Simulation summary

full-Heusler VRu2Si | PBE0 | calculated bandgap energy: 0.67 eV
rhombohedral cadmium chloride [R-3m] | HSE06 hybrid DFT | average volume per atom: 28.4 Å3/atom [measured: volume 24.94 Å³/atom (diffraction)]